formula, symmetry, system, method, remark, result, measured
Mo₂S₃Te, "C2/m, no. 12", -, rVV10, -, formation energy -0.75 eV/atom, -
AlIn₂As₃, "Imm2, no. 44", -, PBEsol, -, formation energy -0.27 eV/atom, -
Co₂MnGe, "Fm3̄m, no. 225", -, MVS, -, density of states within about 0.4 eV of the Fermi level 0.535 states/eV per atom; spin polarisation near the Fermi level -1.09 %; largest spin moment on one atom 3.318 μB, "ordered moment = 3.25 μB (for Mn, XMCD)"
(0 0 1) MgCaS₂ surface, "Cmcm, no. 63", 8.2 Å film, rev-vdW-DF2, doubtful: it includes the strain energy of another functional's geometry, surface energy 0.50 J/m2, -
BiNi₂Sc₂Sb, "R3m, no. 160", -, PBEsol, -, shear modulus (Hill average) 66.18 GPa; Young's modulus (Hill average) 164.8 GPa; elastic constant C11 194.9 GPa; elastic constant C12 62.80 GPa, -
Zn₈Pd₄La, "C2/m, no. 12", "Ni at the Zn position (NiZn) (14-fold site), 1 in 16", HSE12s, -, density of states within about 0.4 eV of the Fermi level 0.374 states/eV per atom, -
(0 0 1) Mo₂WO₆ surface, "P4₂/mnm, no. 136", 4.0 Å film, HSE06, -, density of states within about 0.2 eV of the Fermi level 0.140 states/eV per atom, -
(0 0 1) Ag₄BaAs₂ surface, "P4₂/mnm, no. 136", 8.6 Å film, HSE06, -, work function 4.14 eV, -
Ti₅SiCN₃, "Imm2, no. 44", -, WC, doubtful: it includes the strain energy of another functional's geometry, energy of mixing from Ti5C2N3 and Ti5Si2N3 in the Immm structure 177.0 meV/atom, -
Ti₅Te₄, "I4/m, no. 87", "Na at the Ti position (NaTi) (12-fold site), 1 in 15", SG4, -, density of states within about 0.4 eV of the Fermi level 0.809 states/eV per atom, -
α-niobium subcarbide, "Pnma, no. 62", "vanadium at the Nb position (site 2 of 2), 1 in 16", HSE06, -, substitution energy 0.42 eV, -
AuRhMg₂, "P4/mmm, no. 123", -, PBEsol, -, volume 15.8 Å³/atom, -
CaWO4, P2/c, "Ag substituting for Ca, 1 in 4", DD-RSH-CAM, -, theoretical gap between filled and empty levels 3.188 eV; net spin moment of the cell 1 μB; largest spin moment on one atom 0.667 μB, -
Ga₆InAs₆Sb, "Cm, no. 8", "neutral Ga monovacancy (VGa) (site 3 of 6), 42-atom cell, from the pure elements", PET-OMat-S (machine-learned potential), -, formation energy 2.99 eV, -
(112̄0) IrKS₂ surface, "R3m, no. 160", 12.9 Å film, PBEsol, -, surface energy 0.96 J/m2, -
Sn₂VTa₅, "P4̄m2, no. 115", "Hf at the vanadium position (Hf_V), 1 in 4", PBEsol, -, substitution energy -0.20 eV, -
TaNbVW, F-43m, "(110) surface, 9.0 Å film", r2SCAN+SOC, -, theoretical band gap 0.00 eV, -
NiRuTa₂Si₂, "R3m, no. 160", "neutral Si monovacancy (VSi) (4-fold site), 24-atom cell, from the pure elements", r²SCAN, -, formation energy 4.49 eV, -
(0 1 0) TiY₅N₆ surface, "C2/m, no. 12", 5.0 Å film, r²SCAN, -, surface energy 2.42 J/m2, -
(1 1 0) CdNaSbS₃ surface, "C2/c, no. 15", 8.5 Å film, LAK, -, electron affinity 4.03 eV, -
beta1-AlCu₃, "Fm3̄m, no. 225", "Ag at the Al position (AgAl), 1 in 8", HSE06, -, density of states within about 0.4 eV of the Fermi level 0.221 states/eV per atom, -
Zr₃Ge₂, "P4/mbm, no. 127", -, TM, doubtful: it includes the strain energy of another functional's geometry, formation energy -0.97 eV/atom, -
Y4ScSb5, -, "(100) film, about 14 Å thick ({310} on the underlying cubic axes)", N12, -, density of states within about 0.2 eV of the Fermi level 0.209 states/eV per atom, -
Nb4AlC3, P63/mmc, -, r²SCAN, -, lattice constant a 3.142 Å; lattice constant c 24.27 Å, "a = 3.12, c = 24.12 Å (MAX phase)"